When C8H6Se2 in P21/c (on the lattice of C8H6S2) is calculated with r2SCAN+rVV10, the computed VBM–CBM gap is 2.4 eV.
When C10H10AuN2S8 in P-1 is calculated with rVV10, the atomic volume is 13 A^3/atom. In the lab, it shows a volume of 13.30 Å³/atom (150 K, diffraction).
When Sn2Pb2SeS3 in Cmmm (uniaxially strained by -0.5% along [001]) is calculated with DFT-r2SCAN, the atomic volume is 26 A^3/atom.
We ran PET-OMat-S (machine-learned potential) on CuMnZr4 in P4/mmm and found that its incompressibility is 106 GPa.
When Ti4Al3 in P6/mmm (-1% uniaxial strain along [11-20]) is calculated with EAM (force field), the strain energy per atom is 0.734 meV atom⁻¹ and the uniaxial normal stress (compression negative) is -1.402 GPa.
We ran DFT-PBEsol on FeCoIn in P3m1 and found that its D(E) averaged from about 0.2 eV below to about 0.2 eV above EF is 0.932 states/eV per atom, its spin polarization near the Fermi level is -47.30 %, its largest local spin magnetic moment μ_spin is 2.659 Bohr magnetons, its MAE per atom (> 0 for easy axis) is 0.032 meV atom⁻¹, its magnetocrystalline anisotropy energy density (positive for an easy axis) is 0.380 MJ/m³ and its orbital moment of the most magnetic element is 0.068 Bohr magnetons.
We ran DFT-PBEsol on SnLa4TeSe2 in I4/mmm and found that its atomic volume is 30 A^3/atom.
When RuGdGe2 in P2_1/m is calculated with MACE-MPA-0 (machine-learned potential), the GH is 38.61 GPa, the E_Hill is 103.3 GPa, the Voigt-Reuss-Hill Poisson ratio ν_VRH is 0.337, the longitudinal acoustic velocity (polycrystalline average) is 4.314 km/s, the transverse acoustic velocity vT in polycrystalline form is 2.138 km/s and the elastic Debye temperature θD is 263.9 K.
We ran GLLB-SC on BTe in Fmm2 (+1.12% [010]/[100] shear strain) (remark: doubtful) and found that its electron effective mass is 0.31 m0.
When InRuF6 in R-3m is calculated with HISS (remark: not the ground state), the magnetic moment per atom is 0.4 μB per atom.
When Cd5HgS3TeSe2 in Cm (-1.6% biaxial strain in the (001) plane) is calculated with DFT-r2SCAN, the atomic volume is 28 A^3/atom.
We ran PET-OMat-S (machine-learned potential) on ZnCu2GeS3Te in Aem2 and found that its GH is 27.48 GPa, its E_Hill is 72.07 GPa, its Γ-point frequency of the computational cell's topmost phonon branch is 337.2 cm-1, its energy per atom referenced to the Cm atomic arrangement is 2.432 meV atom⁻¹, its Voigt-Reuss-Hill Poisson ratio ν_VRH is 0.311 and its longitudinal acoustic velocity (polycrystalline average) is 4.560 km/s.